According to PET-MAD-S 1.6 (machine-learned potential), InAlPSb (space group Pmm2) (P = 1 GPa) has an average volume per atom of 27 Å3/atom.
According to BLYP, Si4GePd3 (space group R3) (remark: doubtful: it includes the strain energy of another functional's geometry) has a ΔHf of 0.1 eV per atom.
At the DFT-r2SCAN level, SnGeTe4 (space group P-42c) (remark: doubtful: it relaxed to a cell whose proportions differ from the given one's by over 8%) shows an average volume per atom of 37 Å3/atom.
At the TASK level, ScAlN2 (space group P4/mmm) (+1.6% (001) biaxial strain) shows a computed band-gap energy of 1.6 eV.
According to TASK, Li2BiSbO4 (space group P2/m) (remark: doubtful) has an average electron effective mass of 0.46 mₑ.
According to PET-OMat-S (machine-learned potential), HfNbTiN3 (space group P312) has a softest optical mode frequency at q = 0 (negative if unstable) of 119.8 cm^-1.
At the HSE06+D3(BJ) level, Ta2Sn2S7Se (space group P3m1) (+0.75% strain applied along the [11-20] axis) shows a near-Fermi-level density of states (DOS, window half-width ≈ 0.4 eV) of 0.238 states/eV per atom, a strain energy Es of 0.503 meV/atom and a σ (uniaxial, tension positive) of 1.032 GPa.
According to PET-MAD-S 1.6 (machine-learned potential), KAgCaSeS (space group P-1) has a bulk modulus of 18 GPa.
According to DFT-r2SCAN, Tl4InBr3I2 (space group C2/m) has an average volume per atom of 40 Å3/atom.
At the PET-MAD-S 1.6 (machine-learned potential) level, CdHgTe2 (space group P-4m2) (2/2 superlattice) shows a Tr(κL)/3 at 300 K of 1.414 W m⁻¹ K⁻¹, a phonon thermal conductivity κph in the plane normal to c at 300 K of 1.414 W m⁻¹ K⁻¹, a lattice thermal conductivity κL along c at 300 K of 1.413 W m⁻¹ K⁻¹ and a mean κ_lat of the monoisotopic crystal at T = 300 K of 1.419 W m⁻¹ K⁻¹.
According to DFT-HSE06, D022 VAl3 (space group I4/mmm) has an average volume per atom of 14 Å3/atom.
According to r²SCAN+rVV10, TlCdFBr2 (space group P2_1/m) (-0.5% (001) biaxial strain) has a distance from Br to its farthest first-shell neighbor of 2.858 Å and a perpendicular strain ε⊥ along the (001) normal of 0.735 %.
According to DFT-r2SCAN, CdHgSTe (space group R3m) has an a of 4.410 Å, a c-axis length of 43.17 Å, a mass density of 6.476 g cm⁻³, an average nearest-neighbor distance of 2.646 Å, a minimum first-shell coordination distance d_min of Hg of 2.646 Å and a distance from Hg to its farthest first-shell neighbor of 2.840 Å.
According to DFT (LDA), Pb2SrS3 (space group P-3m1) (remark: doubtful) has an εs of 37.
At the DFT-r2SCAN level, VSb4 (space group C2/c) (remark: doubtful: it relaxed to a cell whose proportions differ from the given one's by over 8%) shows an average volume per atom of 29 Å3/atom.
At the DFT-r2SCAN level, CsK4Cl5 (space group Immm) shows a softest optical mode frequency at q = 0 (negative if unstable) of 37.31 cm^-1, an average high-frequency dielectric constant of 2.269 and a directionally averaged long-wavelength refractive index of 1.506.
According to DFT (LDA), CuPN2 (space group I-42d) (-1.2% uniaxial strain along [001]) has a strain energy Es of 0.989 meV/atom and a σ (uniaxial, tension positive) of -2.782 GPa.
At the MACE-MPA-0 (machine-learned potential) level, Pb4Zn2Se5Te (space group P-3m1) shows a VRH shear modulus G of 9.54 GPa, an E_VRH of 26.86 GPa, an elastic stiffness constant C11 of 54.52 GPa, an elastic stiffness constant C12 of 47.03 GPa, an elastic stiffness constant C13 of 39.42 GPa and an elastic stiffness constant C33 of 76.92 GPa.
At the DFT-r2SCAN level, InGa2PAs2 (space group Cm) (remark: without LO-TO splitting) shows a highest optical phonon frequency at Γ of 352 cm^-1.
At the DFT-PBEsol level, Zn4SeTe3 (space group I-42m) shows a bulk modulus of 53 GPa.
According to PET-OMat-S (machine-learned potential), Sc2MoAl3 (space group R-3m) has an average volume per atom of 18 Å3/atom.
According to DFT-r2SCAN, Li2PdH4 (space group I4/mmm) has a computed direct gap Eg,dir of 2.338 eV.
According to MACE-MPA-0 (machine-learned potential), ScIrCoGa (space group F-43m) has a VRH shear modulus G of 75.70 GPa, an E_VRH of 198.4 GPa, an elastic stiffness constant C11 of 250.0 GPa, an elastic stiffness constant C12 of 136.5 GPa, an elastic stiffness constant C44 of 91.83 GPa and a Poisson's ratio (Voigt–Reuss–Hill average) of 0.310.
At the vdW-DF-C09 level, NaNiO2 (space group P2_1/c) ([100]–[010] shear strain: +1.5%) shows a near-Fermi-level density of states (DOS, window half-width ≈ 0.2 eV) of 0.221 states/eV per atom, a spin polarization ratio near the Fermi energy of 92.41 % and a largest atomic spin magnetic moment of 0.711 Bohr magnetons. In the lab, unstrained NaNiO2 (monoclinic Jahn-Teller distorted layered structure, C2/m) shows an ordered moment of 1 μB (powder, for Ni, neutron diffraction).
At the HSEsol+SOC level, Ti5Ni3 (space group P4/mmm) shows a near-Fermi-level density of states (DOS, window half-width ≈ 0.2 eV) of 0.563 states/eV per atom.
At the DFT-r2SCAN level, Hf3Sn (space group P6_3/mmc) shows a mass density of 12.65 g cm⁻³, an average nearest-neighbor distance of 3.115 Å, an a of 6.247 Å, a c-axis length of 5.083 Å and a mean bond length between the Hf site and its 12 nearest neighbours of 3.119 Å.
At the DFT (LDA) level, PbGeTeO6 (space group P312) shows an average electron effective mass of 0.40 mₑ.
According to DFT-HSE06, Li2TaNb5O16 (space group P1) (remark: doubtful: it includes the strain energy of another functional's geometry) has a ΔH_mix relative to LiTa3O8 (C2/c) and LiNb3O8 (C2/c) of 2.097 meV/atom.
According to DFT-HSE06, Cs2MgI3Cl (space group Immm) (remark: doubtful) has a hole conductivity effective mass (directional harmonic mean) of 4.291 mₑ.
At the DFT-r2SCAN level, pyrochlore Lu2V2O7 (P = 3 GPa) (remark: without LO-TO splitting) shows a highest optical phonon frequency at Γ of 743 cm^-1.
At the DFT-HSE06 level, antiperovskite Ca3SnO (space group Pm-3m) shows an average volume per atom of 23 Å3/atom. Experimentally, it has a volume of 22.59 Å³/atom (diffraction).
At the LC-ωPBE level, YTlSSe (space group P-6m2) (-3.6% strain along [0001], no Poisson relaxation) shows a computed direct gap Eg,dir of 7.260 eV, a strain energy Es of 10.17 meV/atom and a σ (uniaxial, tension positive) of -3.389 GPa.